{"formula": "AgAl3", "sg": "C2/m", "case": "started as P-1", "xc": "WC", "cell volume per atom [Å3/atom]": 16.4}
{"formula": "Ca3MgO4", "sg": "P4/mmm", "xc": "PBEsol", "cell volume per atom [Å3/atom]": 12.7}
{"formula": "ordered Sc0.5In0.5N", "sg": "Pmn21", "case": "+2.4% uniaxial strain along [001]", "xc": "PBEsol", "cell volume per atom [Å3/atom]": 14.8}
{"formula": "silicon carbide", "sg": "P63mc", "xc": "PBE", "cell volume per atom [Å3/atom]": 10.5, "experiment": "SiC (R3m): volume 10.34 Å³/atom (diffraction)"}
{"formula": "NiSi", "sg": "F-43m", "xc": "GFN1-xTB (tight binding)", "cell volume per atom [Å3/atom]": 18.0, "experiment": "NiSi (Pnma): volume 12.09 Å³/atom (diffraction)"}
{"formula": "Y3AlO6", "sg": "R3", "xc": "PBE", "cell volume per atom [Å3/atom]": 12.9}
{"formula": "AsSb3Se3", "sg": "R3m", "case": "-2.4% uniaxial strain along [1-100]", "xc": "r2SCAN+rVV10", "cell volume per atom [Å3/atom]": 30.9}
{"formula": "O6Pb2RuTi", "sg": "I4/m", "xc": "PBE", "cell volume per atom [Å3/atom]": 12.5}
{"formula": "FeNiPt", "sg": "P3m1", "xc": "PBEsol", "cell volume per atom [Å3/atom]": 12.6}
{"formula": "wurtzite zinc oxide", "case": "+3% biaxial strain in the (0001) plane", "xc": "WC", "cell volume per atom [Å3/atom]": 12.2, "experiment": "unstrained ZnO (P63mc): volume 11.90 Å³/atom (293 K, diffraction)"}
{"formula": "InGaTe2", "sg": "Pm", "xc": "PET-MAD-S 1.6+D3(BJ) (machine-learned potential)", "cell volume per atom [Å3/atom]": 32.7}
{"formula": "Bi2SeTe2", "sg": "R-3m", "xc": "PBE+D3(BJ)", "cell volume per atom [Å3/atom]": 31.7}